{"formula": "MgS", "case": "(001) thin film, about 10 Å thick, with Zn for the outermost Mg", "xc": "GGA-PBEsol", "conduction band minimum below the vacuum level [eV]": 5.3}
{"formula": "In", "case": "(001) thin film, about 14 Å thick", "xc": "GGA-PBE", "unit-cell parameter a [angstrom]": 3.450, "⟨dNN⟩ [angstrom]": 3.341, "vertical height h between the lowest and highest atoms [angstrom]": 11.62}
{"formula": "FeCoNi", "sg": "I4mm", "xc": "DFT-LDA", "magnetic moment [Bohr magnetons per atom]": 1.6, "expt.": "Fe0.3333Co0.3333Ni0.3333 (alloy, Fm-3m): saturation moment per atom 1.7 μB (5 K, SQUID magnetometry)"}
{"formula": "rhombohedral Mo4Ta(0001)", "sg": "R-3m, no. 166", "case": "13.7 Å film", "xc": "SCAN", "remark": "doubtful: it includes the strain energy of another functional's geometry", "surface formation energy [J m-2]": 3.0}
{"formula": "Pd4Te7S", "sg": "R3", "xc": "PET-OMat-S (machine-learned potential)", "average volume per atom [A^3/atom]": 24}
{"formula": "WMoS3Se", "sg": "Pm", "case": "sheet, 2 layers", "xc": "PBE+rVV10L", "remark": "doubtful", "ionization potential (IP) [eV]": 5.6}
{"formula": "tetragonal CNNb2(110)", "sg": "P4/mmm, no. 123", "case": "6.6 Å film", "xc": "GGA-PBEsol", "work function φ [eV]": 3.5}
{"formula": "B1 AlN(001)", "case": "10.1 Å film", "xc": "GGA-PBEsol", "ionization potential (IP) [eV]": 4.9, "expt.": "AlN (P63mc): ionisation energy 9.5 eV (air-exposed epitaxial film, unchanged after sputter and anneal, synchrotron ARUPS)"}
{"formula": "monoclinic Ge6PbSi4Sn", "sg": "Cm, no. 8", "xc": "GGA-PBEsol", "ΔEf [eV/atom]": 0.1}
{"formula": "hexagonal Ca7Sr", "sg": "P-6m2, no. 187", "xc": "DFT-LDA", "ΔEf [eV/atom]": 0.0}
{"formula": "rhombohedral O3SiZn", "sg": "R32, no. 155", "case": "B-for-Si substitution, 1 in 8", "xc": "GGA-PBE", "unit-cell parameter a [angstrom]": 4.938, "lattice parameter c [angstrom]": 13.27, "average distance from the dopant site to its 6 nearest neighbors [angstrom]": 2.108, "per-atom volume change ΔV/V0 [%]": 1.559}
{"formula": "tetragonal HfN2Zr", "sg": "P4/mmm, no. 123", "xc": "vdW-DF-cx", "density of states within about 0.4 eV of the Fermi energy [states/eV per atom]": 0.309}